Simulation summary

| Compound | Space group | Case | Functional | Remark | Result | experiment |
|---|---|---|---|---|---|---|
| orthorhombic HfTaZr2Nb4W4 | Pmm2 | - | DFT-LDA | - | average DOS within approximately ±0.4 eV of the Fermi level 0.717 states/eV per atom; HfZrNb2W2–TaZrNb2W2 mixing energy (Pmma endmembers as reference) -2.789 meV atom⁻¹ | - |
| A-type Lu2O3 | P-3m1 | (0001) facet, 17.2 Å thick film | GGA-PBEsol | - | electron affinity (EA) 2.8 eV | Lu2O3 (Ia-3): electron affinity = 2 eV |
| trigonal VCrSe2 | P-3m1 | (10-10) facet, 12.6 Å thick film | GGA-PBEsol | not the ground state; doubtful | average DOS within approximately ±0.2 eV of the Fermi level 0.737 states/eV per atom; spin polarization P close to the Fermi level 32.42 %; largest on-site spin moment 3.375 μ_B | - |
| orthorhombic HfV2TiO8 | Cmm2 | - | PET-OMat-S (machine-learned potential) | - | V/N 11 Å³/atom | - |
| monoclinic GeHfO4 | P2_1/m | - | GGA-PBE | doubtful: it includes the strain energy of another functional's geometry | formation enthalpy -2.4 eV per atom | - |
| B1 HfN | - | (1 1 0) facet, 14.5 Å thick film | MACE-MPA-0 (machine-learned potential) | - | surface formation energy 2.4 J m⁻² | - |
| orthorhombic SnS | Pnma | (0 1 0) facet, 4.0 Å thick film | DFT-LDA | doubtful: it includes the strain energy of another functional's geometry | surface formation energy 0.4 J m⁻² | - |
| orthorhombic TiSi2 | Immm | (0 1 0) facet, 5.1 Å thick film | RPBE | doubtful: it includes the strain energy of another functional's geometry | surface formation energy 1.7 J m⁻² | - |
| WS2 | - | neutral W vacancy in a sheet, 36-atom simulation cell, biaxially strained in-plane by +1.2% | DFT-LDA | - | IP 5.8 eV | - |
| PtNi2 | I4/mmm | (110) surface, 3.7 Å film | GGA-PBEsol | doubtful | net spin moment 0.6 μB/atom | - |
| tetragonal TiRuGe | P4/nmm | - | PET-MAD-S 1.6 (machine-learned potential) | - | bulk modulus 151 GPa | - |
| In2AlGaO6 | Cm | - | SevenNet-0 (machine-learned potential) | - | V/N 12 Å³/atom | - |
| tetragonal PtTl2 | I4/mcm | neutral antisite Tl on the Pt sublattice, periodic cell with 24 atoms | r2SCAN+SOC | - | average DOS within approximately ±0.4 eV of the Fermi level 0.442 states/eV per atom | - |
| cubic RuTe2 | - | (0 0 1) facet, 12.8 Å thick film | SevenNet-0 (machine-learned potential) | - | surface formation energy 0.6 J m⁻² | - |
| trigonal SnZrS2Se2 | P3m1 | neutral antisite Sn on the Se sublattice (next to 3 Sn), periodic cell with 24 atoms | rVV10 | - | theoretical gap between the highest occupied and lowest unoccupied levels 0.000 eV | - |
| tetragonal NaAlGe | P4/nmm | - | GGA-PBEsol | - | V/N 21 Å³/atom | volume = 21.46 Å³/atom (diffraction) |
| rhombohedral NaLiTaNbO6 | R3 | neutral Li vacancy, periodic cell with 40 atoms | GGA-PBEsol | - | total spin moment per cell 0.999 μ_B; largest on-site spin moment 0.074 μ_B | - |
| tetragonal GaAl4P5 | I-4 | (1 0 0) facet, 8.7 Å thick film | SevenNet-0 (machine-learned potential) | - | surface formation energy 1.3 J m⁻² | - |
| tetragonal BaCo2As2 | I4/mmm | (1 0 1) facet, 7.3 Å thick film | r2SCAN+rVV10 | doubtful | WF 3.7 eV | - |
| trigonal CdZn2Te3 | P3m1 | (11-20) facet, 4.3 Å thick film | DFT-LDA | - | surface formation energy 0.3 J m⁻² | - |
| tetragonal LiMg6MnO8 | P4/mmm | neutral O vacancy (next to 2 Li and 4 Mg), 32-atom supercell, referenced to the pure elements | r²SCAN | doubtful: it includes the strain energy of another functional's geometry | E_f 6.0 eV | - |
| Al3InPAs3 | Pmm2 | - | GGA-PBE | - | formation enthalpy -0.4 eV per atom | - |
| trigonal Li2PbMgP2O8 | P-3 | N incorporated on the O sublattice (2-fold site), doped with 4.17% nitrogen | GGA-PBE | - | theoretical widest DOS gap near the Fermi level EF 3.116 eV; theoretical gap between the highest occupied and lowest unoccupied levels 0.778 eV | - |
| rhombohedral YCl | R-3m | ultrathin sheet, 3 layers thick | PBE+D3(BJ) | - | average nearest-neighbour interatomic distance 2.762 Å; out-of-plane distance between the outermost atoms 25.06 Å; mean layer spacing 9.350 Å | - |